GGA-PBE run on AlO₃Y [R3̄c, no. 167] (remark: doubtful: it includes the strain energy of another functional's geometry) finished: energy relative to the Pm-3m structure = -103.7 meV/atom
WC run on isoferroplatinum (FePt₃) (remark: not the ground state) finished: volume = 14.4 Å³/atom; vs experiment: volume 14.42 Å³/atom (diffraction)
r2SCAN+rVV10 run on Al₂C₄Hf₃Nb₃ [P3m1, no. 156] finished: density of states within about 0.4 eV of the Fermi level = 0.305 states/eV per atom
r²SCAN run on Sb₂Ta [C2/m, no. 12] finished: density of states within about 0.4 eV of the Fermi level = 0.170 states/eV per atom
GGA-PBE run on ordered Hf₀.₅Zr₀.₅Se₂ [Cmmm, no. 65] finished: energy of formation = -1.23 eV/atom
GFN1-xTB (tight binding) run on AlGaInP₃ [Imm2, no. 44], +1% isotropic strain within the (001) plane finished: energy relative to the unstrained cell = 1.325 meV/atom, mean in-plane stress, positive in tension = 0.910 GPa
GGA-PBE run on tetragonal HfO₂ finished: static permittivity = 136.6; vs experiment: HfO2 (phase not stated): static permittivity 25 (gate dielectric)
r²SCAN run on Cl₂Ni, 2D slab, +2.4% in-plane biaxial strain finished: ionization energy = 7.49 eV
HSE06@PBE run on ordered K₀.₅Rb₀.₅YCdAs₂ [Cm, no. 8], +3% isotropic strain within the (001) plane finished: theoretical band gap = 1.20 eV
PBE+D3(BJ) run on 1T-PtSe₂ finished: density = 9.884 g/cm³, mean distance to the nearest neighbour = 2.526 Å, lattice constant a = 3.773 Å, lattice constant c = 4.812 Å, mean distance from the Se site to its 3 nearest neighbours = 2.526 Å; vs experiment: density 9.53 g/cm³, a = 3.72, c = 5.06 Å (CdI2 type (C6))
MACE-MPA-0 (machine-learned potential) run on B₆La [Pm3̄m, no. 221], under 6 GPa (remark: without LO-TO splitting) finished: top optical phonon = 1295 cm-1; vs experiment: B6La (Pm-3m) at ambient pressure: highest zone-centre phonon 1258 cm⁻¹ (A1g, highest Raman-active mode, Raman scattering)
GGA-PBE run on LuMnNi4In2 [R-3m] finished: volume = 15.3 Å³/atom
AM05 run on ordered PbZr₀.₅Ti₀.₅O₃ [P4mm, no. 99] finished: theoretical band gap = 1.70 eV
PET-OMAD-S (machine-learned potential) run on zinc-blende GaN [F-43m], +3% biaxial strain in the (110) plane finished: volume = 11.9 Å³/atom; vs experiment: unstrained GaN (P63mc): volume 11.52 Å³/atom (diffraction)
DFT-LDA run on FeO₃Sb [R3c, no. 161], magnetic ordering: ferromagnetic (remark: doubtful) finished: density of states within about 0.2 eV of the Fermi level = 0.788 states/eV per atom
r2SCAN+D3(BJ)+SOC run on cubic AgCl₆Cs₂In finished: volume = 28.5 Å³/atom; vs experiment: volume 28.68 Å³/atom (213 K, diffraction)